DFT results

At the PBEsol level, Ba3F5MnSb (space group P4/nmm, no. 129) shows a computed band gap of 0.50 eV. At the r2SCANh level, the barium protactinium oxide BaPa2O6 (space group P-3m1, no. 164) shows a volume of 14.8 Å³ per atom. At the r2SCAN+rVV10 level, CsFeO2 (space group I-42d) shows a largest atomic moment of 3.47 μB, a magnetisation of 0.00 T and a lead of parallel spins over the best other order of -495 meV per magnetic atom. Experiment gives CsFeO2 (Pbca) an ordered moment of 3.9 μB (for Fe, neutron powder diffraction). At the PBE level, intermetallic Pd3In (space group P63/mmc, no. 194) shows a shear modulus of 38 GPa and a Young's modulus of 104 GPa.